compound  space group  theory  volume [Å³/atom]  experiment
Ga2S3 (gallium(III) sulfide)  I-4  r2SCAN+rVV10  23  Ga2S3 (Cc): volume = 21.34 Å³/atom (294 K, diffraction)
CuAlTe2 (copper aluminum ditelluride)  Pna21  r2SCAN+rVV10  27  -
BaLa3Cu4O12  Im-3  r2SCAN  12  -
ordered GeSe0.75S0.25  P63mc  r2SCAN+rVV10  23  -
Rb2Si2O5 (rubidium disilicate)  Ibam  r2SCAN  18  -
CsMo3Te3  P63/m  r2SCAN+rVV10  29  -
ScPt4  P4/m  r2SCAN  16  -
Ta2Ga2C  P63/mmc  r2SCAN+rVV10  15  -
CaTi2O5  Pbam  HSE06  12  -
Rh2Pd3Au4Hg2Cd8  Cmmm  r2SCAN  18  -
Ti3W2Si3  P63/mcm  r2SCAN  15  -
MgScInS4  P2/c  r2SCAN+rVV10  22  -
Ni5As4S2  P-3m1  r2SCAN  15  -
Bi2Sn2Se5  P21/m  r2SCAN+rVV10  28  -
LiCa4B3N6  Im-3m  r2SCAN+rVV10  13  volume = 12.86 Å³/atom (diffraction)
KZrBi  I4/mmm  r2SCAN+rVV10  32  -